DFT results

1. (1 0 0) tetragonal lanthanum palladium antimonide LaPd<sub>2</sub>Sb<sub>2</sub> surface [P4/nmm, #129], 9.2 Å film: DFT (LDA) average distance from each atom to its closest neighbor 2.691 Å, film thickness measured between the outermost atomic centers 7.523 Å, shortest interatomic distance d<sub>min</sub> 2.550 Å
2. (11-20) rhombohedral GeN<sub>2</sub>Zn surface [R3m, #160], 4.8 Å film: DFT-PBE ionisation energy 5.6 eV
3. L10 AuCu, Ag replacing Cu (Ag<sub>Cu</sub>), 25% Ag: DFT-PBE D(E) averaged from about 0.4 eV below to about 0.4 eV above E<sub>F</sub> 0.277 states/eV per atom
4. monoclinic PtS<sub>3</sub>Se<sub>3</sub>Sn<sub>2</sub> [Cm, #8], isolated sheet, 1 layer: HSEsol theoretical minimum direct band gap 1.795 eV
5. (1 0 0) monoclinic ordered Mg<sub>0.4</sub>Zn<sub>0.6</sub>O surface [C2/m, #12], 10.2 Å film: rigid-ion Morse (force field) surface formation energy 1.4 J m⁻²
6. MgCd2HgSe4 [Cm]: DFT-PBEsol lowest optical-branch frequency at the BZ center (negative for an imaginary mode) 25.04 cm⁻¹
7. orthorhombic GeS, isolated sheet, 1 layer: DFT (LDA) (remark: doubtful: it relaxed to a cell whose proportions differ from the given one's by over 8%) theoretical minimum direct band gap 1.283 eV; vs experiment: bulk GeS (Pnma): smallest direct gap = 1.7 eV (single crystal, 20 K, photoreflectance)
8. (11-20) trigonal ordered Cd<sub>0.5</sub>Zn<sub>0.5</sub>S surface [P3m1, #156], 7.9 Å film: WC (remark: doubtful: it includes the strain energy of another functional's geometry) surface formation energy 0.3 J m⁻²
9. (1 0 0) PbFCl-type ClFSr surface, 8.3 Å film: DFT-PBE average distance from each atom to its closest neighbor 2.603 Å, film thickness measured between the outermost atomic centers 6.404 Å, shortest interatomic distance d<sub>min</sub> 2.396 Å
10. InAgCl4 [P-1, No. 2]: PBE+D3(BJ) average electron effective mass 0.47 m_e
11. LaYO3 [P3m1], (11-20) surface, 7.6 Å film: DFT-PBE ionisation energy 4.1 eV
12. rhombohedral magnesium aluminum silicide MgAl<sub>3</sub>Si<sub>8</sub> [R-3m, #166]: DFT-PBEsol theoretical band gap 0.0 eV
13. (10-10) rhombohedral CNZr<sub>2</sub> surface [R-3m, #166], 5.7 Å film: DFT-PBEsol surface formation energy 3.4 J m⁻²
14. TaC [P63mc], neutral C vacancy (site 2 of 2), 32-atom cell: DFT-PBE mean radial displacement of the defect's first coordination shell (positive outward) -0.207 Å, largest displacement of a host atom 0.229 Å
15. hexagonal zirconium tungsten nitride ZrWN<sub>2</sub> [P-6, #174]: DFT-PBE E<sub>f</sub> -1.0 eV atom⁻¹
16. (0 1 0) orthorhombic platinum nickel silicide PtNiSi<sub>2</sub> surface [Pmc2<sub>1</sub>, #26], 17.6 Å film: DFT-PBEsol work function φ 4.8 eV
17. In [Fm-3m], (001) surface, 11.7 Å film: DFT-PBE theoretical band gap 0.0 eV; vs experiment: bulk In (phase not stated): band gap = 0 eV (a metal, no gap)
18. trigonal ordered GaP<sub>0.25</sub>As<sub>0.5</sub>Sb<sub>0.25</sub> [P3m1, #156], neutral vacant Ga site (Va<sub>Ga</sub>) (next to 1 As and 3 Sb), 32-atom cell, from the pure elements: PET-OMAD-S (machine-learned potential) formation energy E<sub>f</sub> 1.4 eV
19. orthorhombic magnesium ruthenium carbide Mg<sub>3</sub>RuC<sub>4</sub> [Immm, #71]: PW91 theoretical band gap 0.0 eV
20. (1 0 0) orthorhombic BrCu<sub>3</sub>I<sub>2</sub> surface [Imm2, #44], 6.3 Å film: DFT-PBE average distance from each atom to its closest neighbor 2.461 Å, film thickness measured between the outermost atomic centers 4.977 Å, shortest interatomic distance d<sub>min</sub> 2.375 Å
21. W3Mo2 [C2/m], (100) surface, 6.5 Å film: DFT (r2SCAN) D(E) averaged from about 0.2 eV below to about 0.2 eV above E<sub>F</sub> 0.913 states/eV per atom
22. cubic Te [Pm-3m, #221]: optB88-vdW K<sub>0</sub> 54 GPa; vs experiment: Te (P3121): bulk modulus = 23.3 GPa (298 K)
23. Ba2TiMoO6 [#123], Vac_{O}⁰ defect (next to 1 Mo and 1 Ti), 30-atom supercell: DFT-PBEsol mean radial displacement of the defect's first coordination shell (positive outward) 0.060 Å, largest displacement of a host atom 0.129 Å
24. (0 1 0) orthorhombic lithium gold sulfide Li<sub>3</sub>AuS<sub>2</sub> surface [Ibam, #72], 11.2 Å film: DFT-PBEsol surface formation energy 0.6 J m⁻²
25. orthorhombic TiWAl<sub>4</sub> intermetallic [Amm2, #38]: PET-OMat-S (machine-learned potential) E<sub>f</sub> -0.2 eV atom⁻¹
26. rhombohedral B<sub>6</sub>P [R-3m, #166], neutral B antisite on the P site (B<sub>P</sub>), 28-atom cell: DFT-PBE (remark: doubtful: the moment doesn't fit the electron count, so bands are partly filled on this k-mesh) total spin moment m<sub>s</sub> of the cell 1.094 μB, maximum site-projected spin moment 0.227 μB
27. O1-CoO2 [P-3m1], sheet, 3 layers: PBE+D3(BJ) D(E) averaged from about 0.2 eV below to about 0.2 eV above E<sub>F</sub> 0.769 states/eV per atom, spin polarisation in the vicinity of the Fermi level -73.96 %, maximum site-projected spin moment 0.738 μB
28. (0 1 0) monoclinic ordered In<sub>0.5</sub>Ga<sub>0.25</sub>Al<sub>0.25</sub>As surface [Cm, #8], 8.4 Å film: MS2 (remark: doubtful: it includes the strain energy of another functional's geometry) surface formation energy 0.6 J m⁻²
29. monoclinic lutetium vanadium sulfide LuVS<sub>6</sub> [Pm, #6], isolated sheet, 1 layer: PBE+D3(BJ) average distance from each atom to its closest neighbor 2.274 Å, vertical distance between the top and bottom atoms 6.181 Å, length of lattice vector a 3.348 Å, b-axis length 5.023 Å
30. trigonal STe<sub>5</sub>Zr<sub>3</sub> [P3m1, #156], Bi replacing Te (Bi<sub>Te</sub>) (site 4 of 5), 1 in 20: DFT-PBE D(E) averaged from about 0.4 eV below to about 0.4 eV above E<sub>F</sub> 0.358 states/eV per atom
31. tetragonal O<sub>4</sub>SiTi [I4<sub>1</sub>md, #109]: MACE-MPA-0 (machine-learned potential) (remark: without LO-TO splitting) highest phonon wavenumber at q = 0 (without LO–TO splitting) 859 cm⁻¹
32. Ca2SnGe [Amm2]: PET-OMAD-S (machine-learned potential) mean atomic volume 27 A^3/atom